DFT results

With PBEsol, we obtain for Ta2Mo2CoIrRh2 [Pmmm] (superlattice, 2/2 stacking) a cell volume per atom of 14.5 Å^3/atom. Calculations on L10 TaIr with PBEsol yield a N(E) within ~0.4 eV of E_F of 0.741 states/eV per atom. In the lab, PbS0.5Se0.5 (alloy, Fm-3m) shows a band gap of 0.33 eV (300 K). Calculations on Pb2SeS [P4/mmm] (superlattice, 1/1 stacking) with HISS yield a computed band gap of 0.80 eV. Calculations on Ca2CdZnSe2S2 [Pm] (superlattice, 2/2 stacking) with HSE06 yield a cell volume per atom of 28.5 Å^3/atom. Calculations on BaSrSe4Te2 [P2_1] (superlattice, 2/2 stacking) with PBEsol yield a cell volume per atom of 27.0 Å^3/atom. Calculations on Ga2AlBP3Sb [P3m1] (superlattice, 1/1 stacking) with PBEsol yield a formation enthalpy of -0.05 eV per atom. Calculations on BaSrMg2Co2Ga4 [P4/mmm] (superlattice, 2/2 stacking) with HSE06 yield a computed band gap of 0.00 eV. Calculations on MoIr2Ga [P4/mmm] with BLYP yield a N(E) within ~0.4 eV of E_F of 0.455 states/eV per atom. With SevenNet-0 (machine-learned potential), we obtain for MnVFeSi [Pmm2] (superlattice, 4/4 stacking) a formation enthalpy of -0.38 eV per atom. With PET-OMat-S+D3(BJ) (machine-learned potential), we obtain for Cs2AuCuTe2 [C2/m] a bulk modulus B of 11 GPa. Calculations on MnFeCoGa [Pmm2] (superlattice, 2/2 stacking) with PBEsol (remark: doubtful) yield a N(E) within ~0.4 eV of E_F of 0.829 states/eV per atom, a spin polarization near E_F of 26.60 % and a largest local magnetic moment (spin contribution) of 2.446 Bohr magnetons. With PBEsol, we obtain for Hf2Ni3CuGa2 [P3m1] a cell volume per atom of 14.2 Å^3/atom.